Calculations on Ag2 Ge1 S3 (space group #36) with HSE06+D3 yield an E_form of -0.28 eV per atom. As measured, Ag2 Ge1 S3 (Cmc21) has a formation enthalpy of -198 kJ/mol (298 K, EMF). Calculations on C15 ScAl2 (space group Fd-3m) with r²SCAN yield an E_form of -0.53 eV per atom. Experimentally, ScAl2 (Fd-3m) has a formation enthalpy of -141.6 kJ/mol (reaction calorimetry). Calculations on Gd1 O4 V1 (space group #141) with PBE+D3 yield an E_form of -3.02 eV per atom. With rVV10, we obtain for Cd1 Eu1 Ge1 S4 (space group #40) an E_form of -1.01 eV per atom. Calculations on cotunnite (PbCl2) with GGA-PBEsol yield an E_form of -1.20 eV per atom. In the lab, it shows a formation enthalpy of -359.6 kJ/mol (PbCl2 structure). Calculations on cubic SiAs2 with B3LYP yield an E_form of 0.24 eV per atom. In experiments on SiAs2 (Pbam), the formation enthalpy is -11.1 kJ/mol (298 K, direct synthesis drop calorimetry). With LAK, we obtain for chalcopyrite AgAlTe2 an E_form of -0.44 eV per atom. With r²SCAN, we obtain for rock-salt ScN (space group #225) an E_form of -2.18 eV per atom. Experimentally, it has a formation enthalpy of -284.5 kJ/mol (single crystal, 298 K). Calculations on Cs2AgF4 (space group Cmce) with HSE06+D3 yield an E_form of -2.21 eV per atom. With r²SCAN, we obtain for Cs2SnI6 (space group Fm-3m) an E_form of -1.08 eV per atom. Calculations on Ba3 Cl1 In1 S4 (space group #140) with HSEsol yield an E_form of -2.02 eV per atom. With vdW-DF2, we obtain for spinel Co3O4 an E_form of -1.38 eV per atom. Experiment gives it a formation enthalpy of -1.3 eV/atom (spinel, 298 K). Calculations on Pt1 Zr1 (space group #63) with GGA-PBEsol yield an E_form of -1.10 eV per atom. As measured, it has a formation enthalpy of -190 kJ/mol. Calculations on C1 Cs1 N1 S1 (space group #62) with PBE0 yield an E_form of -0.47 eV per atom. As measured, C1 Cs1 N1 S1 (Pnma) has a formation enthalpy of -50 kcal/mol (298 K, thiocyanate). With HSE06+D3, we obtain for Ba1 In2 La2 S7 (space group #55) an E_form of -1.84 eV per atom. With rVV10, we obtain for calcite-type CdCO3 an E_form of -1.46 eV per atom. In the lab, CdCO3 (R-3c) shows a formation enthalpy of -747 kJ/mol (G0_1, 298 K).